DFT results

Crystal & Space group & Case & observed & Functional & Remark & Result \\
\hline
tetragonal LaPt2Si2 & #129 & - & a = 4.282, c = 9.827 Å (CaBe2Ge2-type tetragonal, powder X-ray diffraction) & r2SCAN & - & a-axis lattice constant 4.299 Å; unit-cell edge length c 9.892 Å; density 10.63 g/cm^3; mean NN distance 2.625 Å; minimum interatomic distance 2.456 Å \\
cubic carbon & #227 & - & volume 5.67 Å³/atom (303 K, diffraction) & LAK & - & volume per atom 5.7 Å³/atom \\
monoclinic hafnium titanate & #7 & (010) facet, 10.0 Å film & - & PBEsol & - & ionisation energy 7.42 eV \\
rhombohedral Sb2SeTe2 & #160 & atomically thin sheet, 2 layers & - & HSE06@PBE & doubtful & ionisation energy 4.50 eV \\
monoclinic SrSnS2 & #14 & (010) facet, 5.8 Å film & - & PBEsol & - & surface energy 0.28 J/m2 \\
Mg2SnGeO6 & R3 & In substituting for Sn, 1 in 4 & - & PBE & - & substitution energy E_sub 2.12 eV \\
rhombohedral zinc monosulfide & #160 & antimony-for-sulfur substitution (site 1 of 3), 1 in 12 & - & revPBE & doubtful: the moment doesn't fit the electron count, so bands are partly filled on this k-mesh & total magnetic moment per cell 0.556 μB; largest atomic spin magnetic moment 0.097 μB \\
Y2Pt2SiTe & R3m & - & - & PBEsol & - & a-axis lattice constant 4.529 Å; unit-cell edge length c 22.50 Å \\
rutile germanium(IV) oxide & - & (001) facet, 7.2 Å film & - & AM05 & - & electron affinity 6.36 eV \\
Li3Ga2 & R-3m & (10-11) surface, 10.9 Å film & - & r²SCAN+D3(BJ) & - & vacuum work function 3.07 eV \\
Zr2InC MAX phase & - & tin-for-indium substitution, 1 in 8 & - & r2SCAN & - & substitution energy E_sub -0.42 eV \\
4Hc-tantalum(IV) selenide & - & antimony-for-selenium substitution (site 2 of 4), 1 in 24 & - & rev-vdW-DF2 & - & electronic DOS in a window of about ±0.4 eV centered on the Fermi energy 0.665 states/eV per atom \\
tetragonal Ba2TiMnSb4 & #119 & (100) facet, 11.1 Å film & - & PBEsol & doubtful & electronic DOS in a window of about ±0.2 eV centered on the Fermi energy 0.670 states/eV per atom; spin polarization near E_F -39.39 %; largest atomic spin magnetic moment 3.968 μB \\
monoclinic InGa3As2P2 & #6 & neutral antisite indium on the gallium sublattice (site 2 of 6), 32-atom cell, from the pure elements & - & PET-MAD-S 1.6 (machine-learned potential) & - & formation energy E_f 0.28 eV \\
trigonal Ga3NPAs & #156 & - & - & PBE & - & a-axis lattice constant 3.743 Å; unit-cell edge length c 9.232 Å \\
tetragonal HfZrN2 & #123 & (110) facet, 9.1 Å film & - & PBEsol & doubtful: it includes the strain energy of another functional's geometry & surface energy 1.75 J/m2 \\